Simulation summary

compound; space group; experiment; functional; result
Cs₂CdI₂Cl₂; #139; -; r²SCAN; net magnetization 0.0 μ_B/atom
4H-SrMnO3; P63/mmc; SrMnO3 (4H hexagonal perovskite, P63/mmc): band gap 2.5 eV (film, UV-Vis transmission); HSE; "theoretical direct band gap 3.60 eV; ρ 5.47 g cm⁻³; energy above the lowest-energy combination of other phases -21 meV atom⁻¹"
RbTl2WO3F3; R3; -; r²SCAN+rVV10; net magnetization 0.0 μ_B/atom
KAsO₃; #60; -; r²SCAN; "ρ 3.36 g cm⁻³; energy above the lowest-energy combination of other phases -24 meV atom⁻¹; cohesive energy 4.12 eV per atom"
Ba₂Nb₃O₉; #65; -; r²SCAN; "ρ 5.88 g cm⁻³; energy above the lowest-energy combination of other phases 20 meV atom⁻¹; cohesive energy 6.60 eV per atom; electronic DOS g(EF) 0.19 per eV per atom"
MnCr₂O₆; #12; -; r²SCAN; formation enthalpy -2.1 eV per atom
HgCd4Se5; P3m1; -; r²SCAN+rVV10; "ρ 6.08 g cm⁻³; energy above the lowest-energy combination of other phases 7 meV atom⁻¹; cohesive energy 2.58 eV per atom"
L12 TmPt₃; -; -; GGA-PBE; bulk modulus 180 GPa